Crystal & Space group & System & Theory & Computed E_gap [eV] & experiment \\
\hline
PbPdPt2O6 & Cmmm & - & LDA (VWN) & 0.00 & - \\
AgAlSe2 & R-3m & on the lattice of AgAlS2 & HSE06 hybrid DFT & 1.54 & unstrained AgAlSe2 (I-42d): band gap = 2.7 eV (powder, diffuse reflectance) \\
CsBrF6 & R-3m & +2.25% biaxial strain in the (11-20) plane, other dimensions held & HISS+SOC & 5.68 & - \\
η-Ti3N2 & - & - & HSE06 hybrid DFT & 0.00 & - \\
rock-salt ScN & Fm-3m & +4.5% uniaxial strain along [111] & SOGGA & 0.00 & unstrained ScN (rock salt, Fm-3m): band gap = 1.2 eV (ARPES) \\
CsAcSSe & R3m & - & HSE06 hybrid DFT & 3.56 & - \\
SiGe2 & Pnnm & - & DFT-LDA & 0.00 & - \\
ZnCrF6 & R-3 & +2.4% uniaxial strain along [0001] & HISS & 4.50 & - \\
thortveitite-type Sc2Ge2O7 & - & +3% biaxial strain in the (100) plane, other dimensions held & mTASK & 5.76 & - \\
AcAgOSe & P4/nmm & - & vdW-DF-cx & 1.02 & - \\
KNaSrSn & F-43m & - & TASK & 2.06 & - \\
V3S2Se4 & P-3m1 & on the lattice of Sn3S2Se4 & PBEsol+DMFT & 0.00 & - \\
cubic Laves phase TiCo2 & - & +1% biaxial strain in the (110) plane & HSE06 hybrid DFT & 0.00 & - \\
chalcopyrite-type ZnSnSb2 & - & +1.5% biaxial strain in the (110) plane, other dimensions held & GGA-PBEsol & 0.00 & unstrained ZnSnSb2 (I-42d): band gap = 0.4 eV \\
MgZn2Te3 & P31m & - & HSE06 hybrid DFT & 2.24 & - \\
Sc2NiSb & Amm2 & - & r2SCAN+rVV10 & 0.00 & - \\
ZrGa2Ge & I4/mmm & - & rev-vdW-DF2 & 0.00 & - \\
La4NiIn3 & Pmm2 & - & HSE12s & 0.00 & - \\
Pb2Mg2SeSTe2 & Pm & - & HSE06 hybrid DFT & 1.21 & - \\
IrRuCuAl & F-43m & - & HSEsol & 0.00 & - \\
KC2S2 & I4/mmm & - & HSE12 & 2.52 & - \\
MgZn2In2O6 & R3m & +2% biaxial strain in the (11-20) plane, other dimensions held & HISS & 3.34 & - \\
HfPb2GeO8 & Cmm2 & - & TPSSh & 1.25 & - \\
La2W4Pb3SiC2 & I4mm & - & GGA-PBEsol & 0.00 & - \\
ordered BeSe0.5S0.5 & Cmmm & - & B1WC & 3.93 & - \\
tetragonal scheelite BiVO4 & I41/a & - & SG4 & 2.06 & - \\
ordered Mg0.5Zn0.5Rh & Fm-3m & on the lattice of MgRh2Si & HSEsol & 0.00 & - \\
ordered K3AuSe1.5S0.5 & R3 & - & HSE06 hybrid DFT & 3.16 & - \\
BaPt4Zn & F-43m & - & HSE12s+SOC & 0.00 & - \\
YAgSeS & Cm & - & r2SCAN meta-GGA & 2.21 & - \\
Be3Zn3Te4Se2 & P1 & - & DD-RSH-CAM & 3.04 & - \\
Na2ThP2 & P-3m1 & +4.5% uniaxial strain along [0001] & RS-DDH & 1.98 & - \\